Calculated properties

In2Ga2P3As (010) in Cm, 6.0 Å thick film
functional: HISS
CBM depth below vacuum: 4.17 eV

LaPtI in P-3m1, 2D sheet, thickness 1 layer
functional: HSE06+D3
CBM depth below vacuum: 3.83 eV

CaMgSbI in R-3m, 2D sheet, thickness 1 layer
functional: PBEsol+D3
CBM depth below vacuum: 3.48 eV

BiRhO3 in Pnma, (001) surface, 5.3 Å film
functional: r²SCAN
CBM depth below vacuum: 3.70 eV

BaCa3Ge2 (010) in Pmc21, 9.0 Å thick film
functional: HISS+SOC
CBM depth below vacuum: 2.37 eV

ZrSe2 in R-3m, 2D sheet, number of layers: 4
functional: TASK
CBM depth below vacuum: 4.93 eV
experiment: ZrSe2 (P-3m1): electron affinity = 5.02 eV ((001) face, photoemission threshold minus known band gap)

Y2CrMoCSi2 (010) in Cm, 3.7 Å thick film
functional: HSE
remark: doubtful
CBM depth below vacuum: 3.47 eV

Al2SiSe (110) in I-42d, 10.1 Å thick film
functional: MS-PBEl
CBM depth below vacuum: 4.43 eV

Cs2PdHgCl6 (100) in I4/mmm, 3.7 Å thick film
functional: HSE
CBM depth below vacuum: 3.60 eV

HfSe2 in R-3m, sheet, 4 layers
functional: DFT-LDA
CBM depth below vacuum: 5.47 eV

CaSn2Te3, slab model of the (001) surface, ≈13-Å-thick layer, film plane {110} in the underlying cubic frame
functional: optB88-vdW
CBM depth below vacuum: 4.66 eV

CaCu2GeS4 (100) in I-42m, 8.7 Å thick film
functional: r²SCAN+rVV10
CBM depth below vacuum: 3.79 eV

Ca2AlNbO6 (010) in P21/c, 8.1 Å thick film
functional: r²SCAN
CBM depth below vacuum: 3.00 eV

SrS3, slab model of the (100) surface, ~13 Å thick, outermost S replaced by Se
functional: sX-LDA
CBM depth below vacuum: 4.08 eV

Cd3Zn2SeTe4 in I-4m2, (100) surface, 6.6 Å film
functional: r²SCAN
CBM depth below vacuum: 3.86 eV

HfZrS2Se2 in C2/m, 2D sheet, number of layers: 5
functional: rev-vdW-DF2
CBM depth below vacuum: 5.40 eV

BiNbO4 (010) in C2/c, 5.6 Å thick film
functional: MS1
CBM depth below vacuum: 4.63 eV

Cd3Zn2Se2Te3 (100) in Imm2, 4.3 Å thick film
functional: optB88-vdW
CBM depth below vacuum: 3.68 eV

CsVI3 (10-10) in P63/mmc, 6.9 Å thick film
functional: r²SCAN
remark: not the ground state
CBM depth below vacuum: 2.23 eV

ZnIn4P4S (11-20) in R3m, 4.1 Å thick film
functional: HSE
CBM depth below vacuum: 3.40 eV

Ga2TeS, sheet
functional: HSE
CBM depth below vacuum: 3.71 eV

ZrS2I2, iodine-site selenium in a sheet, 1 out of 12
functional: HSE12
CBM depth below vacuum: 5.17 eV

NaO (110) in Cmce, 8.6 Å thick film
functional: N12-SX
CBM depth below vacuum: 1.08 eV

InAlS3, sulfur-site selenium (site 1 of 3) in a sheet, 1 out of 24
functional: GAM
CBM depth below vacuum: 4.47 eV